DFT results

Nb6AsP5 in C2, +1% uniaxial strain along [100] / PBE / energy relative to the unstrained cell: 1.735 meV/atom / uniaxial stress, positive in tension: 3.509 GPa
monoclinic NaHZr2O5 in No. 8 / PBE (remark: doubtful) / hole mass (harmonic mean over directions): 1.662 m_e
tetragonal BaTiO3 in P4mm, +1.5% biaxial strain in the (001) plane / PET-OMAD-S (machine-learned potential) / volume: 12.9 Å³ per atom; vs expt.: unstrained BaTiO3 (P4mm): volume 12.86 Å³/atom (diffraction)
hexagonal FeTaSe4 in No. 187, spin-paired calculation / PBE / density of states within about 0.4 eV of the Fermi level: 0.848 states/eV per atom
triclinic Hf3ZrO8 in No. 1 / MS2 (remark: doubtful: it includes the strain energy of another functional's geometry) / formation energy: -3.71 eV per atom
triclinic potassium tetrasilicate in No. 2, [100] axis strained uniaxially by -2.4% / HSE06 / calculated smallest direct gap: 6.378 eV
tetragonal Pb2SSe in No. 123, +1.2% biaxial strain parallel to (001) / SCAN / volume: 28.4 Å³ per atom
cubic perovskite cesium copper trichloride / SCAN / bulk modulus: 43 GPa; vs expt.: CsCuCl3 (distorted hexagonal perovskite, P6522): bulk modulus 17 GPa (300 K, synchrotron powder XRD in diamond anvil cell)